Calculated properties

WC run on orthorhombic Sr₂ScNbO₆ [Amm2, #38], +3% (010) biaxial strain, out-of-plane dimension fixed (remark: doubtful) finished: directionally averaged hole effective mass (harmonic mean) = 1.504 m_e
SevenNet-l3i5 (machine-learned potential) run on CoNiF4 [P21/c], -1.5% uniaxial strain along [010] finished: volume = 11.8 Å³ per atom
PBE+D3(BJ) run on GeS, 2D form finished: conduction band minimum below the vacuum level = 3.26 eV
SCAN run on rhombohedral In₂GaAlP₄ [R3m, #160] (remark: doubtful: it includes the strain energy of another functional's geometry) finished: E_f = -0.43 eV/atom
GGA-PBE run on rhombohedral ZnGeN₂ [R3m, #160] finished: lowest zone-centre optic mode frequency (negative when imaginary) = 119.5 cm-1
GGA-PBEsol run on trigonal Sn₂Ti₂SSe₇ [P3m1, #156] (remark: doubtful: it includes the strain energy of another functional's geometry) finished: E_f = -0.67 eV/atom
SevenNet-0 (machine-learned potential) run on rhombohedral PdIn₂ [R3m, #160] finished: E_f = -0.29 eV/atom
MACE-MPA-0 (machine-learned potential) run on SiGe3C4 [P-43m], +3% biaxial strain in the (111) plane, other dimensions held finished: elastic strain energy = 28.39 meV/atom, avg. in-plane stress (+ = tension) = 12.12 GPa
GGA-PBEsol run on MoReS4, sheet finished: a-axis lattice constant = 3.084 Å, lattice parameter b = 5.459 Å, ⟨d_NN⟩ = 2.377 Å, vertical height h between the lowest and highest atoms = 3.293 Å
GGA-PBEsol run on Cs2TiCl3Br3 [R3m], at 4.5 GPa finished: ε(0) = 7.9
optB88-vdW run on tetragonal Pb₂Rh [I4/mcm, #140] finished: volume = 24.1 Å³ per atom; vs experimental value: volume = 21.64 Å³/atom (diffraction)
GGA-PBEsol run on monoclinic In₂GeSiO₇ [Cm, #8], +0.75% [100] uniaxial strain finished: electron band mass = 0.29 m_e
GGA-PBEsol run on trigonal HgBe₃S₃Se [P3m1, #156] (remark: doubtful) finished: ε(0) = 10.3
PBE+U run on rhombohedral MgLa₂CrO₆ [R3̄, #148] finished: theoretical band gap E_g = 0.00 eV
GGA-PBEsol run on MgCdZn2O4 [Amm2] finished: theoretical band gap E_g = 0.66 eV
GW (G₀W₀@PBE) run on zinc-blende SnC finished: theoretical band gap E_g = 1.32 eV